As3 Sn4 [R3̄m, #166] by r2SCAN+rVV10 => formation energy per atom -0.1 eV per atom
Al2 C3 Mg1 [P3̄m1, #164] by DFT-HSE06 => formation energy per atom 0.1 eV per atom
KCo2S2 [I4/mmm] by DFT-PBE => formation energy per atom -0.6 eV per atom
K2LiCrI6 [C2/m] by r2SCAN+rVV10 => formation energy per atom -1.1 eV per atom
PbO [Cmcm] by DFT-r2SCAN => formation energy per atom -1.2 eV per atom; vs experimental value: PbO (phase not stated): formation enthalpy -217.32 kJ/mol, or -1.1262 eV/atom (298.15 K)
NaTiVO4 [P21/m] by DFT-r2SCAN => formation energy per atom -2.8 eV per atom
Cr2TiO6 [Fddd] by DFT-PBE => formation energy per atom -2.2 eV per atom
Li1 Mn3 O6 [C2/m, #12] by r2SCAN+U => formation energy per atom -2.0 eV per atom
Ag1 As1 Li2 [Cmcm, #63] by r2SCAN+rVV10 => formation energy per atom -0.5 eV per atom
Pu1 Se5 U1 [P4₂mc, #105] by DFT-r2SCAN => formation energy per atom -1.4 eV per atom
BaCuO2 [Cmcm] by r2SCAN+rVV10 => formation energy per atom -1.9 eV per atom
ottemannite (Sn₂S₃) by DFT-PBE => formation energy per atom -0.4 eV per atom; vs experimental value: formation enthalpy -254.5 kJ/mol, or -0.5275 eV/atom (powder, 298 K, Knudsen effusion mass loss)
Ba4 Cu3 O9 Zr1 [Pm3̄n, #223] by DFT-r2SCAN => formation energy per atom -2.4 eV per atom
Ba1 Cd1 S2 [Pnma, #62] by DFT-PBE => formation energy per atom -1.4 eV per atom
Co1 K2 Mn2 S4 [C222, #21] by DFT-PBE => formation energy per atom -0.8 eV per atom
Ca4SbAsO [I4mm] by r2SCAN+rVV10 => formation energy per atom -1.9 eV per atom
Au1 In3 [Pm3̄m, #221] by DFT-r2SCAN => formation energy per atom -0.2 eV per atom
Cr1 Mn1 O6 Y2 [P2₁/c, #14] by r2SCAN+U => formation energy per atom -3.1 eV per atom
I2 Sn1 Y2 [P3̄m1, #164], spin-unpolarized by DFT-r2SCAN => formation energy per atom -1.3 eV per atom
I4 Li2 Mg1 [I4̄2m, #121] by r2SCAN+rVV10 => formation energy per atom -1.3 eV per atom
Al2 Cu1 Li1 Se4 [Pc, #7] by DFT-HSE06 => formation energy per atom -1.0 eV per atom
Bi1 Hg1 I1 O2 [P2₁/m, #11] by DFT-HSE06 => formation energy per atom -0.7 eV per atom
Sc2 Si4 V3 [P2₁/c, #14] by DFT-r2SCAN => formation energy per atom -0.8 eV per atom
Ge1 Ni1 Ti1 [R3m, #160] by DFT-r2SCAN => formation energy per atom -0.7 eV per atom
WMnB2 [I41md] by DFT-r2SCAN => formation energy per atom -0.4 eV per atom
CaMgSi2As4 [I-4] by DFT-r2SCAN => formation energy per atom -0.5 eV per atom
Cu1 F6 Sr1 [R3̄m, #166] by DFT-r2SCAN => formation energy per atom -2.4 eV per atom
Ho1 Tl3 [Pm3̄m, #221] by DFT-PBE => formation energy per atom -0.2 eV per atom
Cu1 Rb1 Se1 [P6₃/mmc, #194] by DFT-PBE => formation energy per atom -0.7 eV per atom
Pt1 Se1 Te1 [P3m1, #156] by r2SCAN+D3 => formation energy per atom -0.4 eV per atom
U2Fe3Si [P63/mmc] by DFT-r2SCAN => formation energy per atom -0.2 eV per atom
K2SrSnI6 [C2] by DFT-r2SCAN => formation energy per atom -1.4 eV per atom